According to PBEsol, B1 sodium chloride has a cell volume per atom of 22.1 Å3/atom. Measurements on it find a volume of 21.99 Å³/atom (293 K, diffraction).